Calculated properties

crystal, space group, system, theory, remark, result, measured
HfCuKTeSe₂, Cmcm, -, r2SCAN+rVV10, -, energy of formation -1.14 eV/atom, -
Ga2O3, P-3m1, -, r2SCAN+rVV10, -, volume 11.1 Å³/atom, "Ga2O3 (C2/m): volume 10.44 Å³/atom (273 K, diffraction)"
Cd₇Mg₈AgTe₁₆(100) surface, Pm, -, r2SCAN meta-GGA, -, surface energy 0.25 J/m2, -
PbAg₅F₈(211) surface, I-4, -, RPBE, "relaxed again into space group I-4m2, with a volume 28% larger than its try's", adsorption energy of H by RPBE -1.38 eV; adsorption energy of OOH by RPBE 4.10 eV; adsorption energy of H less that of OOH by RPBE -5.48 eV, -
BaLaZnFeO5, P4mm, "ion: H, by: interstitial, directions: 1", "HSE06 (on a learned potential's structures, which DFT didn't relax again where its forces were small, with any size correction from that potential's own relaxations, and in HSE06's lattice)", -, "migration barrier for interstitial H along the easiest path, by HSE06 0.19 eV", -
KAs, P2₁2₁2₁, -, r2SCAN+rVV10, -, energy of formation -0.59 eV/atom, "formation enthalpy -102.9 kJ/mol, or -0.5332 eV/atom (298 K)"
Bi₂K₄S, C2/m, -, r2SCAN+rVV10, -, volume 34.1 Å³/atom, -
Ba2CeTcO6, Fm-3m, -, r2SCAN+U, -, density 6.64 g/cm³; energy above competing phases -10 meV/atom, -
Cu₂SiSe₃(010) surface, Cc, -, r2SCAN meta-GGA, "on (010), next to Se and Si", energy of H2's fragments side by side in r2SCAN -0.06 eV, -
Zn₈N₃H₈O₂F₁₁, P1, -, HSE06 hybrid DFT, -, calculated least direct gap 5.09 eV; density 3.67 g/cm³; energy above competing phases 20 meV/atom, -
AlZr6N8, Fm-3m, -, the RPA on the rivals' mixture (on r2SCAN's orbitals), -, energy above the rivals' mixture by the RPA 61 meV per atom, -
Si₄B₆O₁₇, C2, -, r2SCAN+rVV10, -, density 1.41 g/cm³; energy above competing phases 131 meV/atom; cohesive energy 6.57 eV/atom, -
LaOI, I4/mmm, (001) surface, r2SCAN meta-GGA, -, ionization energy 6.90 eV, -
Al₄ScN₅, P6₃mc, -, r2SCAN meta-GGA, -, energy of formation -1.64 eV/atom, -
W₇Se₂₂, P1, -, r2SCAN+rVV10, -, volume 24.9 Å³/atom, -
Ta₃Sr₂Cs₃O₁₀, P2₁/m, -, r2SCAN+rVV10, -, density 5.16 g/cm³; energy above competing phases 2 meV/atom; cohesive energy 6.24 eV/atom; states at Fermi level 0.15 per eV per atom, -
VKRbSeO₅F, P2₁/c, -, r2SCAN meta-GGA, -, density 3.14 g/cm³; energy above competing phases 49 meV/atom; cohesive energy 4.45 eV/atom, -
AlGaO₃, R3c, "neutral missing O atom, O-rich", HSE06 hybrid DFT, -, defect formation energy 5.67 eV, -
SnRh₂Te(101) surface, Pmn2₁, -, RPBE, -, adsorption energy of H by RPBE -0.19 eV, -
SnPt₃Sc₄, P4/mmm, -, r2SCAN meta-GGA, -, energy of formation -1.09 eV/atom, -
ZrMnZn4, F-43m, (311) surface, r2SCAN meta-GGA, -, surface energy 1.32 J/m2, -
Nb₃LaO₉, Pna2₁, -, HSEsol, -, net moment 0.00 μB/atom, -
MgCdBe2S4, I-4, -, r2SCAN meta-GGA, -, calculated band gap 3.65 eV, -
InTlHf₁₂Ge₄C₆, P-6, -, r2SCAN meta-GGA, -, net moment 0.00 μB/atom, -
rocksalt TlCl, Fm-3m, -, HSE06 hybrid DFT, -, calculated least direct gap 3.03 eV; calculated band gap with spin-orbit coupling 2.81 eV, "TlCl (CsCl structure, Pm-3m): band gap 3.25 eV (4.2 K, indirect, X6+ to R6-); TlCl (Pm-3m): smallest direct gap 3.42 eV"
WZnN₂, P6₃/mmc, -, HSE06 hybrid DFT, -, volume 9.8 Å³/atom, -
Au₂V₄C₃, P-6m2, -, r2SCAN meta-GGA, -, density 10.27 g/cm³; energy above competing phases 42 meV/atom; cohesive energy 5.84 eV/atom; states at Fermi level 0.43 per eV per atom, -
Cd₃SiO₅, P4/nmm, -, r2SCAN meta-GGA, -, net moment 0.00 μB/atom, -
Hf2TaNbC4, R-3m, -, DFT (PBEsol), -, density 12.21 g/cm³; energy above competing phases 1 meV/atom; states at Fermi level 0.29 per eV per atom, -
KDyP2O7·2H2O, P21/c, -, r2SCAN meta-GGA, -, volume 12.2 Å³/atom, "volume 12.06 Å³/atom (293 K, diffraction)"
Zr₂HfC₃, Immm, dilute Cu impurity, r2SCAN meta-GGA, -, heat of solution of Cu 2.06 eV; heat of solution of Cu at saturation 2.09 eV; change of volume by one atom of Cu 9.7 Å³; excess of the heat at saturation over that from the element 0.03 eV, -
Zn₂CuSc₃N, Fd-3m, -, r2SCAN meta-GGA, -, largest atomic moment 0.02 μB; magnetisation 0.02 T; size of the spin polarisation at Fermi level 5 %, -